[r²SCAN] Rb2Hg3S4 (Ibam): calculated density = 5.89 g/cc, energy relative to the most stable decomposition products = -43 meV per atom, cohesive energy = 2.34 eV/atom
[r²SCAN] Gd3Ru2Si3 (Cmcm): heat of formation = -0.83 eV/atom
[GGA-PBEsol] LaYCu₂Te₄ (C2/m, no. 12): V/N = 27.2 A^3/atom
[GGA-PBE] BeAl2Se4 (I-4): calculated density = 3.94 g/cc, energy relative to the most stable decomposition products = 9 meV per atom, cohesive energy = 3.85 eV/atom
[r²SCAN] RbFeS₂ (C2, no. 5): calculated density = 3.27 g/cc, energy relative to the most stable decomposition products = 128 meV per atom, cohesive energy = 3.76 eV/atom [measured: RbFeS2 (C2/c): density = 3.21 g/cm³ (X-ray density, X-ray diffraction)]
[r²SCAN] Na₃Mn₂SbO₆ (C2/m, no. 12): V/N = 11.7 A^3/atom [measured: volume = 11.72 Å³/atom (298 K, diffraction)]
[r²SCAN+rVV10] KY2CuS4 (Cmcm): magnetic moment per atom = 0.00 μB/atom
[r²SCAN] KNbBr6 (F-43m): heat of formation = -1.27 eV/atom
[r²SCAN+rVV10] ClO₂F (chloryl fluoride) (P1̄, no. 2): magnetic moment per atom = 0.00 μB/atom
[r²SCAN] CaCdZn (Pnma, no. 62): heat of formation = -0.33 eV/atom
[r²SCAN+U] V₃O₄ (I4₁/amd, no. 141): theoretical minimum direct band gap = 0.61 eV
[r²SCAN+rVV10] CsLaS₂ (R3m, no. 160): heat of formation = -2.16 eV/atom
[r²SCAN+rVV10] Bi₂HgSe₄ (C2/m, no. 12): shear modulus = 13 GPa, E-modulus = 34 GPa
[HSE] Ba₂LaTaO₆ (Cmc2₁, no. 36): theoretical minimum direct band gap = 4.67 eV
[r²SCAN+rVV10] 2H-tungsten(IV) telluride (P6₃/mmc, no. 194): calculated density = 9.46 g/cc, energy relative to the most stable decomposition products = 31 meV per atom, cohesive energy = 4.55 eV/atom [measured: WTe2 (orthorhombic, Pmn21): density = 9.43 g/cm³ (298 K)]
[r²SCAN] GdZrTaB₆ (P6₃/mmc, no. 194): V/N = 10.4 A^3/atom
[r²SCAN] LiBF₄ (lithium borofluoride) (I4₁/amd, no. 141): calculated density = 2.72 g/cc, energy relative to the most stable decomposition products = 36 meV per atom, cohesive energy = 5.02 eV/atom [measured: LiBF4 (orthorhombic): density = 1.967 g/cm³]
[r²SCAN] Li7DyS5 (P2/m): calculated density = 2.81 g/cc, energy relative to the most stable decomposition products = 14 meV per atom
[r²SCAN+U] Cs₅Co₂F₁₂ (P4/m, no. 83): theoretical VBM–CBM gap = 1.09 eV
[GGA-PBE] α-quartz silicon(IV) oxide (P3₁21, no. 152): theoretical minimum direct band gap = 5.97 eV [measured: SiO2 (P42/mnm): optical gap = 8.75 eV (single crystal, 290 K, optical absorption threshold)]
[HSE] Sn₂IF₃ (Cmcm, no. 63): heat of formation = -1.85 eV/atom
[r²SCAN+rVV10] ordered RbNa₀.₅Li₀.₅Te (P4̄m2, no. 115), gap: HSE06, wavelength: 589, thickness: 500: theoretical Kane energy at the minimum direct band gap = 5.05 eV
[HSE06+D3] BiAuOSe (Cmme, no. 67): theoretical VBM–CBM gap = 0.26 eV
[r²SCAN+U] MnV₃O₆ (P1, no. 1): maximum local magnetic moment = 4.08 μ_B, μ0M = 0.00 T, FM stabilisation energy against the most favourable competing order = -12 meV per magnetic atom